Within r2SCAN, AlBO3 [Pna21] is found to have a cell volume per atom of 8 Å3/atom. Experiment gives AlBO3 (R-3c) a volume of 7.91 Å³/atom (diffraction). Within r2SCAN, CrF3 [R-3c] is found to have a cell volume per atom of 12 Å3/atom.